| Crystal | Space group | experiment | Method | Atomic volume [A^3/atom] |
|---|---|---|---|---|
| monoclinic ordered BaCaZn₀.₅Cd₀.₅ | Pm | - | PET-OMAD-S (machine-learned potential) | 37.9 |
| orthorhombic Fe₂NiB | Pnma | - | PET-OMat-S (machine-learned potential) | 9.7 |
| tetragonal RhCoAl₂ | P4/mmm | - | MACE-MPA-0 (machine-learned potential) | 12.6 |
| orthorhombic Ba₂Mg₄AgAuSi₂ | Amm2 | - | DFT-PBEsol | 24.2 |
| rhombohedral CsLuTe₂ | R3̄m | - | DFT-HSE06 | 38.5 |
| orthorhombic LaAu₂ZnGa | F222 | - | DFT-PBEsol | 20.5 |
| tetragonal MgZn₂Al₂ | I4/mmm | - | DFT-r2SCAN | 17.5 |
| orthorhombic Rh₁₂Ti₃Al | Fmm2 | - | DFT-r2SCAN | 14.0 |
| tetragonal Ga₂AlAs₃ | I4̄m2 | - | DFT-r2SCAN | 22.8 |
| tetragonal ordered Sr₀.₅Ca₀.₅Co₂N₂ | I422 | - | DFT-r2SCAN | 14.4 |
| orthorhombic InS | Cmcm | InS (Pnnm): volume = 23.29 Å³/atom (diffraction) | PET-OMat-S+D3(BJ) (machine-learned potential) | 25.9 |
| monoclinic Co₃GaAlIn₂ | C2/m | - | SevenNet-l3i5 (machine-learned potential) | 15.3 |